First-principles data

r2SCAN+rVV10 gives VSn2S3Te2Se in Cm (on the lattice of TaSn2S3Te2Se) a calculated band gap of 0.0 eV.
HSE06 hybrid DFT gives Mg2PSb3 in Cmc21, #36 a mean electron effective mass of 0.42 m_e.
r2SCAN+D3(BJ) predicts that Bi4S3Te3 in R3m has a formation energy of -0.4 eV/atom.
r2SCAN meta-GGA predicts that TaTi2MgO6 in R3, #146 has a formation energy of -3.0 eV/atom.
r2SCAN meta-GGA gives Ni7Fe2 in P-62m, #189 a density of states within about 0.2 eV of the Fermi level of 0.807 states/eV per atom, a spin polarisation near the Fermi level of -65.50 % and a largest spin moment on one atom of 2.973 μB.
DFT (PBEsol) gives CeAs5 in P21/m (at 3 GPa) a net magnetic moment of 0.0 μB/atom.
r2SCAN meta-GGA gives Al2Ni in C2/m, #12 a calculated band gap of 0.0 eV.
r2SCAN meta-GGA predicts that SnCaC2O6 in R-3, #148 has a volume of 13 Å³/atom.
PET-OMat-S (machine-learned potential) gives GaIn3AsSb3 in R3m, #160 a shear modulus (Hill average) of 19.50 GPa, a Young's modulus (Hill average) of 50.19 GPa, an elastic constant C11 of 69.93 GPa, an elastic constant C12 of 27.26 GPa, an elastic constant C13 of 20.95 GPa and an elastic constant C33 of 74.77 GPa.
r2SCAN meta-GGA gives wurtzite zinc oxide a volume of 12 Å³/atom. Experimentally, it has a volume of 11.90 Å³/atom (293 K, diffraction).
DFT (PBEsol) predicts that BiFe2NaO6 in R3, #146 (magnetic ordering: ferromagnetic) has a calculated band gap of 0.0 eV.
DFT (PBEsol) gives Pt3Pd5Mo4 in C2, #5 a formation energy of -0.3 eV/atom.
r2SCAN meta-GGA predicts that Ga2CoFe5 in Pbam, #55 has a density of states within about 0.4 eV of the Fermi level of 0.456 states/eV per atom, a spin polarisation near the Fermi level of -30.79 % and a largest spin moment on one atom of 2.706 μB.
r2SCAN meta-GGA predicts that Rb2CaZn2S4 in C2/m has an elastic Debye temperature of 273.9 K.
rev-vdW-DF2 gives Ga3AlSe2S2 in P3m1 a bulk modulus of 32 GPa.
LC-ωPBE predicts that Al3Sc2BN6 in R3, #146 (+3% (0001) biaxial strain) has a calculated band gap of 9.1 eV.
DFT (PBEsol) gives In3ZnCo8Mn4 in Pm-3m, #221 (+1% (110) biaxial strain) a density of states within about 0.4 eV of the Fermi level of 1.043 states/eV per atom, a spin polarisation near the Fermi level of 21.51 %, a largest spin moment on one atom of 3.207 μB, an energy relative to the unstrained cell of 2.687 meV/atom and a mean in-plane stress, positive in tension of 3.338 GPa.
SevenNet-0 (machine-learned potential) predicts that Ni2PtRu3 in Cmmm, #65 (remark: without LO-TO splitting) has a highest zone-center phonon frequency of 225 cm-1.
r2SCAN meta-GGA gives Mg4ZnCdO6 in C2 (+2% uniaxial strain along [010]) a mean electron effective mass of 0.30 m_e.
MACE-MPA-0 (machine-learned potential) gives VNb2CN2 in P-3m1 an elastic constant C44 of 177.1 GPa, a Poisson's ratio (Hill average) of 0.290, a longitudinal speed of sound in a polycrystal of 7.784 km/s, a transverse speed of sound in a polycrystal of 4.231 km/s and an elastic Debye temperature of 645.5 K.
WC predicts that perovskite KNiF3 in Pm-3m (+1.5% biaxial strain in the (001) plane) has a net magnetic moment of 0.0 μB/atom.
r2SCAN meta-GGA predicts that SnGePb6 in Pmm2, #25 (P = 1 GPa) has a longest distance from Pb to its first shell of neighbours of 2.966 Å and a change in volume of -2.742 %.
rVV10 predicts that C20H10N2 in P-1, #2 (P = 2 GPa) (remark: without LO-TO splitting) has a highest zone-center phonon frequency of 3163 cm-1.
WC gives Hf2Ge in I4/mcm, #140 a density of states within about 0.2 eV of the Fermi level of 0.416 states/eV per atom.